Q: What does MS1 give for orthorhombic TiMo₂TaSi₄ in Pmm2, #25 (-1.5% uniaxial strain along [010])?
A: The mean atomic volume is 14.7 Å3/atom.

Task: estimate the DFT-LDA result for LaSc2Si3 in P4/mmm.
Answer: mean atomic volume 19.0 Å3/atom

Task: estimate the HISS result for cubic HfAu₃S₄ in P-43m, #215.
Answer: mean atomic volume 27.2 Å3/atom

Q: What does DFT (PBEsol) give for CaLaPdAu in F-43m?
A: The mean atomic volume is 23.4 Å3/atom.

Task: estimate the PET-OMat-S (machine-learned potential) result for rhombohedral Ta₂AlC in R3m, #160.
Answer: mean atomic volume 14.5 Å3/atom

Q: What does DFT-LDA give for BaSrBi2O2S3 in Cm?
A: The mean atomic volume is 22.6 Å3/atom.

Q: What does SevenNet-l3i5 (machine-learned potential) give for SrCdAl4 in Cmmm?
A: The mean atomic volume is 22.9 Å3/atom.

Task: estimate the HSE06 hybrid DFT result for AlB3N3As in R3m.
Answer: mean atomic volume 8.9 Å3/atom

Task: estimate the r2SCAN meta-GGA result for orthorhombic La₆Zn₃Cd in Amm2, #38.
Answer: mean atomic volume 29.5 Å3/atom

Q: What does HSE12s give for rhombohedral HgInPTe in R3m, #160?
A: The mean atomic volume is 29.9 Å3/atom.

Task: estimate the MS-PBEl result for CsLiAg2Te2 in P-3m1.
Answer: mean atomic volume 29.8 Å3/atom

Task: estimate the SevenNet-0 (machine-learned potential) result for triclinic Ta₂Nb₂As₅P₃ in P1, #1.
Answer: mean atomic volume 17.7 Å3/atom

Task: estimate the PET-MAD-S 1.6 (machine-learned potential) result for trigonal In₂Al₂NSb₃ in P3m1, #156.
Answer: mean atomic volume 27.0 Å3/atom

Task: estimate the DFT-LDA result for Y2NiAuC in P4/mmm.
Answer: mean atomic volume 17.2 Å3/atom

Q: What does r2SCAN meta-GGA give for ScZrIr2 in P4/mmm?
A: The mean atomic volume is 17.2 Å3/atom.

Q: What does LAK give for hexagonal AuCu₃ in P6₃/mmc, #194?
A: The mean atomic volume is 13.9 Å3/atom.
In the lab, AuCu3 (Pm-3m) shows a volume of 13.08 Å³/atom (diffraction).

Task: estimate the HSE06 hybrid DFT result for tetragonal Pd₂Cu₂Zn in I4/mmm, #139.
Answer: mean atomic volume 13.4 Å3/atom

Q: What does DFT (PBEsol) give for cubic antiperovskite Sr3GeO in Pm-3m?
A: The mean atomic volume is 25.0 Å3/atom.
As measured, Sr3GeO (Pnma) has a volume of 25.73 Å³/atom (diffraction).

Q: What does DFT (PBEsol) give for trigonal Cd₂HgS₂Te in P3m1, #156?
A: The mean atomic volume is 27.8 Å3/atom.

Q: What does r2SCAN meta-GGA give for trigonal ZnSnTeO₆ in P312, #149?
A: The mean atomic volume is 11.7 Å3/atom.

Q: What does HSE06 hybrid DFT give for CoSn2 in I4/mcm?
A: The mean atomic volume is 17.7 Å3/atom.
In the lab, it shows a volume of 18.42 Å³/atom (diffraction).

Task: estimate the r2SCAN meta-GGA result for NiBiTe in Pmn21.
Answer: mean atomic volume 23.3 Å3/atom

Task: estimate the r2SCAN meta-GGA result for tetragonal Mn₂P in I4/mcm, #140.
Answer: mean atomic volume 10.6 Å3/atom
Measurements on Mn2P (P-62m) find a volume of 12.26 Å³/atom (diffraction).

Q: What does HSE06+D3 give for triclinic GaBr₂I in P-1, #2?
A: The mean atomic volume is 38.7 Å3/atom.

Task: estimate the rMS-RPBEl result for tetragonal HfZn₃ in I4/mmm, #139.
Answer: mean atomic volume 15.8 Å3/atom

Q: What does HSE06 hybrid DFT give for tetragonal TiCuAl₅ in P4/mmm, #123?
A: The mean atomic volume is 15.8 Å3/atom.

Q: What does HSE06 hybrid DFT give for Ag2Cu3Al2 in C2/m?
A: The mean atomic volume is 14.3 Å3/atom.

Task: estimate the MS1 result for tetragonal Sc₂TiAlC in P4/mmm, #123.
Answer: mean atomic volume 17.2 Å3/atom

Task: estimate the HISS result for orthorhombic GaAl₃PAs₃ in Pmm2, #25.
Answer: mean atomic volume 22.0 Å3/atom

Task: estimate the r²SCAN+SOC result for tetragonal CaAg₂Ga₄ in I4/mmm, #139.
Answer: mean atomic volume 19.1 Å3/atom

Task: estimate the r2SCAN meta-GGA result for tetragonal ZnCu₂Cl₄ in I-42m, #121 (at 16 GPa).
Answer: mean atomic volume 16.5 Å3/atom

Task: estimate the PET-MAD-S 1.6 (machine-learned potential) result for ScInN2 in I41/amd (at 7.5 GPa).
Answer: mean atomic volume 11.5 Å3/atom